[LDA] C6H18Cr2N12 in R-3, at 1 GPa: maximum spin magnetic moment on a single atom = 2.921 μ_B
[HSE06] BaCrS2 in P4/nmm, +3% biaxial (001) strain at constant perpendicular cell length: maximum spin magnetic moment on a single atom = 3.573 μ_B
[HSE12s] VNi2Te6 in C2/m, at 6 GPa: maximum spin magnetic moment on a single atom = 1.957 μ_B
[rVV10] VCdBr4 in C2/m, up-up-down magnetic order: maximum spin magnetic moment on a single atom = 2.477 μ_B, total energy difference ΔE relative to the FM-initialised state = -7.239 meV per V atom
[HISS] Ti2Fe2Ir2SnAl in P-4m2, ε = -3% along [110], all other strain components zero (remark: doubtful: the cells may be in different spin or electronic states, so their differences needn't come from the stated change): maximum spin magnetic moment on a single atom = 0.929 μ_B, strain energy = 14.50 meV atom⁻¹, tension-positive uniaxial stress = -14.11 GPa
[OFR2] TiOF in P41212, on the lattice of VOF: maximum spin magnetic moment on a single atom = 0.904 μ_B
[PBE+U] NaCdVO4 in Cmcm: maximum spin magnetic moment on a single atom = 0.000 μ_B
[PBEsol] CoNi3Al2 in Pmmm, up-up-down magnetic order: maximum spin magnetic moment on a single atom = 1.503 μ_B, ΔE with respect to the parallel-spin start = -4.240 meV per Co atom, electronic density of states near the Fermi level (within about 0.4 eV) = 0.825 states/eV per atom, spin polarization near EF = -14.74 %
[LDA+U] BiCrCl6 in C2, up-up-down magnetic order: maximum spin magnetic moment on a single atom = 2.890 μ_B, ΔE relative to the FM-initialised state = -0.013 meV per Cr atom
[HSE06] CoCrS2Br2, 2D slab, εxx = +2%, other strain components zero, x ∥ shortest lattice vector: maximum spin magnetic moment on a single atom = 2.816 μ_B
[PBEsol+U] CuMnO2 in P-1, under uniaxial strain of +1% in the [100] direction: maximum spin magnetic moment on a single atom = 3.814 μ_B; vs expt.: unstrained CuMnO2 (triclinic low-temperature crednerite (C-1 setting), P-1): ordered moment 3.03 μB (for Mn, 4 K, neutron powder diffraction)
[PBEsol] BaFe2As4O14 in C2/c, on the lattice of BaFe2P4O14: maximum spin magnetic moment on a single atom = 3.913 μ_B
[LDA+U] CrAlF6 in P4/mmm, 67% unlike-species pairs, P4/mmm ordering: maximum spin magnetic moment on a single atom = 2.772 μ_B
[MS1] Sr2NiO4 in Fd-3m: maximum spin magnetic moment on a single atom = 1.629 μ_B
[PBEsol] Ag2MnSiS4 in I-42m, spin spiral, turn angle 120°: maximum spin magnetic moment on a single atom = 3.958 μ_B, energy relative to the ferromagnetically initialized state = -13.80 meV per Mn atom
[r2SCAN] CrHfF6 in I4/mmm, ferromagnetic: maximum spin magnetic moment on a single atom = 3.761 μ_B
[HSEsol] Sn2MnTe2F2 in P-4m2: maximum spin magnetic moment on a single atom = 4.396 μ_B
[HSE06] Ba3NiO4 in R-3c, +1% biaxial strain parallel to (0001): maximum spin magnetic moment on a single atom = 1.480 μ_B
[PBEsol+U] NiCo2HfO6 in R3, +2.4% biaxial strain parallel to (0001) (remark: doubtful: the cells may be in different spin or electronic states, so their differences needn't come from the stated change): maximum spin magnetic moment on a single atom = 2.978 μ_B
[r2SCAN] VCl3, 2D slab: maximum spin magnetic moment on a single atom = 1.872 μ_B
[TASK] Mn3WO6 in R-3, ε = -1.5% along [11-20], all other strain components zero (remark: not the ground state): maximum spin magnetic moment on a single atom = 4.585 μ_B; vs expt.: unstrained Mn3WO6 (Ni3TeO6-type, R3): ordered moment 4.4 μB (for Mn, 5 K, neutron powder diffraction)
[HSE06] Pb2FeMoO6 in Fm-3m (remark: doubtful): maximum spin magnetic moment on a single atom = 4.074 μ_B
[PBEsol] MnZnGa4O8 in F-43m, -1% biaxial strain in the (111) plane: maximum spin magnetic moment on a single atom = 4.348 μ_B, strain energy = 2.457 meV atom⁻¹, average in-plane normal stress (+ tensile, − compressive) = -3.481 GPa
[HSE06] Y2CoWO6 in R-3, ferromagnetic (10-11) sheets with alternating magnetization: maximum spin magnetic moment on a single atom = 2.039 μ_B
[HSE06] NaAgMnTe2 in Cm, at 0.5 GPa: maximum spin magnetic moment on a single atom = 4.458 μ_B
[HSE06] FePO4 in C2: maximum spin magnetic moment on a single atom = 4.198 μ_B; vs expt.: FePO4 (Pnma): ordered moment 4.15 μB (for Fe, at 2 K, by neutron diffraction, on a powder)
[LDA+U] CuSbF6 in R-3: maximum spin magnetic moment on a single atom = 0.000 μ_B
[LDA] Re2Pt2Se5Te3 in P3m1 (remark: doubtful): maximum spin magnetic moment on a single atom = 1.017 μ_B
[PBEsol] FeZn6 in Fm-3m (remark: doubtful): maximum spin magnetic moment on a single atom = 1.215 μ_B
[rVV10+U] SrMg2NiF8 in P2/m, spin spiral, turn angle 120°: maximum spin magnetic moment on a single atom = 1.769 μ_B, energy relative to the FM-initialized state = -0.437 meV per Ni atom
[optB86b-vdW+U+SOC] UNCl in P4/nmm, under uniaxial strain of +1% in the [001] direction: maximum spin magnetic moment on a single atom = 1.512 μ_B, largest orbital moment magnitude on any atom = 1.507 μ_B
[WC] CrPt5 in P4/mmm, +1% biaxial (001) strain at constant perpendicular cell length (remark: doubtful): maximum spin magnetic moment on a single atom = 0.529 μ_B